{"formula": "chalcopyrite AIS", "sg": "I-42d, tetragonal", "xc": "r2SCANh", "calculated direct band gap [eV]": 1.47, "ρ_calc [g/cc]": 4.85, "experiment": "band gap = 1.9 eV (chalcopyrite), density = 5 g/cm³ (chalcopyrite, X-ray)"}
{"formula": "Ca2FeMoO6", "sg": "P-1", "xc": "r2SCAN+U", "calculated direct band gap [eV]": 0.34}
{"formula": "monoclinic germanium(IV) sulfide (GeS2)", "sg": "C2, monoclinic", "xc": "hybrid DFT (HSE06)", "calculated direct band gap [eV]": 3.88, "ρ_calc [g/cc]": 1.55, "experiment": "GeS2 (phase not stated): density = 3.01 g/cm³"}
{"formula": "orthorhombic (H3O)Fe(AsF6)2F", "sg": "Pnma, orthorhombic", "xc": "r2SCAN+U+rVV10", "calculated direct band gap [eV]": 2.56}
{"formula": "CuZnGaSe2S", "sg": "C222", "xc": "hybrid DFT (HSE06)", "calculated direct band gap [eV]": 1.65, "ρ_calc [g/cc]": 5.04, "energy relative to competing phases [meV per atom]": 16}
{"formula": "monoclinic CaCO3·5H2O", "sg": "Cc, monoclinic", "xc": "hybrid DFT (HSE06)", "calculated direct band gap [eV]": 6.69}
{"formula": "triclinic BiRuTaO7", "sg": "P-1, triclinic", "xc": "r2SCAN+rVV10", "calculated direct band gap [eV]": 0.36}
{"formula": "ilmenite sodium metaantimonate", "sg": "R-3, rhombohedral", "xc": "hybrid DFT (HSE06)", "calculated direct band gap [eV]": 4.86, "experiment": "band gap = 3.6 eV (ilmenite)"}
{"formula": "La5Mn3N8", "sg": "Cmcm", "xc": "DFT (r2SCAN)", "calculated direct band gap [eV]": 0.35, "calculated band gap with SOC [eV]": 0.21}
{"formula": "Rh2GeS5", "sg": "P2/m", "xc": "r2SCAN+rVV10", "calculated direct band gap [eV]": 1.24}
{"formula": "rhombohedral magnesium carbodiimide (MgCN2)", "sg": "R-3m, rhombohedral", "xc": "hybrid DFT (HSE06)", "calculated direct band gap [eV]": 5.90}
{"formula": "rhombohedral Li6ZnV3O3H6F23", "sg": "R3, rhombohedral", "xc": "hybrid DFT (HSE06)", "calculated direct band gap [eV]": 5.53, "ρ_calc [g/cc]": 1.89, "energy relative to competing phases [meV per atom]": 43}
{"formula": "Ca2SnI3", "sg": "P3m1", "xc": "hybrid DFT (HSE06)", "calculated direct band gap [eV]": 1.53, "calculated band gap with SOC [eV]": 1.17}
{"formula": "triclinic Ge2WO7", "sg": "P-1, triclinic", "xc": "r2SCAN+rVV10", "calculated direct band gap [eV]": 1.05}
{"formula": "orthorhombic Fe3RhO6", "sg": "Pna2_1, orthorhombic", "xc": "r2SCAN+U", "calculated direct band gap [eV]": 1.51}
{"formula": "tetragonal Be6SiP2S", "sg": "P-4m2, tetragonal", "xc": "hybrid DFT (HSE06)", "calculated direct band gap [eV]": 0.83}
{"formula": "monoclinic N2S3Cl", "sg": "C2/m, monoclinic", "xc": "hybrid DFT (HSE06)", "calculated direct band gap [eV]": 1.70}
{"formula": "trigonal Sr2PtI2", "sg": "P-3m1, trigonal", "xc": "hybrid DFT (HSE06)", "calculated direct band gap [eV]": 2.47}
{"formula": "monoclinic W4ON5", "sg": "Cm, monoclinic", "xc": "hybrid DFT (HSE06)", "calculated direct band gap [eV]": 0.52, "ρ_calc [g/cc]": 12.45}
{"formula": "cubic ZrNH", "sg": "F-43m, cubic", "xc": "hybrid DFT (HSE06)", "calculated direct band gap [eV]": 2.90}
{"formula": "BaHfSe3", "sg": "P63cm", "xc": "r2SCANh", "calculated direct band gap [eV]": 0.98, "calculated band gap with SOC [eV]": 0.82, "ρ_calc [g/cc]": 6.33, "energy relative to competing phases [meV per atom]": 29}
{"formula": "orthorhombic Hf2N2S", "sg": "Immm, orthorhombic", "xc": "hybrid DFT (HSE06)", "calculated direct band gap [eV]": 3.20, "ρ_calc [g/cc]": 8.34, "energy relative to competing phases [meV per atom]": 42}
{"formula": "orthorhombic AgRuO(PO4)", "sg": "P2_12_12_1, orthorhombic", "xc": "r2SCAN+rVV10", "calculated direct band gap [eV]": 0.85}
{"formula": "tetragonal ordered MgTe0.5Se0.5", "sg": "I-42d, tetragonal", "xc": "hybrid DFT (HSE06)", "calculated direct band gap [eV]": 3.27}
{"formula": "Fe4Rh2O9", "sg": "P-3c1", "xc": "hybrid DFT (HSE06)", "calculated direct band gap [eV]": 2.24}
{"formula": "cubic Lu2BeO4", "sg": "Fd-3m, cubic", "xc": "hybrid DFT (HSE06)", "calculated direct band gap [eV]": 3.59}
{"formula": "cubic lithium iodide", "xc": "hybrid DFT (HSE06)", "calculated direct band gap [eV]": 5.27, "calculated band gap with SOC [eV]": 4.90, "experiment": "band gap = 6.0 eV, band gap = 5.9 eV"}
{"formula": "beta-tantalum oxide nitride", "xc": "hybrid DFT (HSE06)", "calculated direct band gap [eV]": 3.40, "ρ_calc [g/cc]": 11.01, "energy relative to competing phases [meV per atom]": -38, "experiment": "smallest direct gap = 2.67 eV (powder, optical)"}
{"formula": "K3LiGe4", "sg": "Pnma", "xc": "hybrid DFT (HSE06)", "calculated direct band gap [eV]": 1.69, "calculated band gap with SOC [eV]": 1.69}
{"formula": "monoclinic Cs2PbSn", "sg": "C2/c, monoclinic", "xc": "hybrid DFT (HSE06)", "calculated direct band gap [eV]": 1.46}
{"formula": "rhombohedral ordered In0.5GaAl0.5O3", "sg": "R3, rhombohedral", "xc": "DFT (r2SCAN)", "calculated direct band gap [eV]": 3.57}
{"formula": "SrI2", "sg": "Fm-3m", "xc": "hybrid DFT (HSE06)", "calculated direct band gap [eV]": 4.06, "calculated band gap with SOC [eV]": 4.02}